First-principles data

TaNbO5 (I4mm)
functional: DFT-PBEsol
theoretical Eg (direct): 1.263 eV

PbSiC2 (P3m1), -3% biaxial strain in the (0001) plane
functional: GW (G0W0@PBEsol)
theoretical Eg (direct): 0.853 eV

parascandolaite (MgKF₃), +3% biaxial strain in the (001) plane, other dimensions held
functional: HSE06@PBE
theoretical Eg (direct): 9.352 eV

zinc blende CdTe, +0.5% biaxial strain in the (110) plane
functional: GW (G0W0@PBE)
theoretical Eg (direct): 1.406 eV
experiment: unstrained CdTe (zinc blende, F-43m): band gap = 1.5 eV

KScTi2O6 (Amm2)
functional: PBE0
theoretical Eg (direct): 5.406 eV

cinnabar HgTe
functional: DFT (r2SCAN)
theoretical Eg (direct): 1.052 eV
experiment: HgTe (F-43m): band gap = 0 eV (a semimetal, at an unstated temperature)

AgLi₃Cl₃Br (I4mm), +2% uniaxial strain along [110], other dimensions held
functional: DFT-PBE
theoretical Eg (direct): 3.199 eV

NiAs-type MgTe, at 3 GPa
functional: GW (G0W0@PBE)
theoretical Eg (direct): 3.035 eV
experiment: MgTe (F-43m) at ambient pressure: band gap = 3.5 eV (quoted in the Experimental column of Table 1)

ZnGeCl6 (R-3)
functional: PBEsol+D3
theoretical Eg (direct): 1.296 eV

hexagonal H₂CdO₂, -0.5% biaxial strain in the (0001) plane
functional: HSE06@PBE
theoretical Eg (direct): 3.749 eV

Zn2SiGeP4 (Pc), +1.2% biaxial strain in the (010) plane
functional: DFT (r2SCAN)
theoretical Eg (direct): 1.504 eV

Ruddlesden–Popper Nb₂SrLi₂O₇ (I4/mmm), -1% biaxial strain in the (001) plane
functional: DFT-PBEsol
theoretical Eg (direct): 2.023 eV